trigonal Zn5MgSe3Te3 (P3m1) by PBEsol → V/N 25.8 Å³ per atom
Ba2AsNbO6 (P4/mmm) by PBEsol → average DOS within approximately ±0.2 eV of the Fermi level 0.062 states/eV per atom
Se (P3121) by r²SCAN+D3(BJ) (remark: doubtful: it relaxed to a cell whose proportions differ from the given one's by over 8%) → V/N 26.9 Å³ per atom; vs experimental value: volume 27.10 Å³/atom (diffraction)
trigonal AlInCu2Se4 (P-3m1), +1.5% uniaxial strain parallel to [11-20] by PBE → orientationally averaged effective hole mass (harmonic average) 0.625 mₑ, strain-induced change in total energy 0.764 meV per atom, σ (uniaxial, tension positive) 0.699 GPa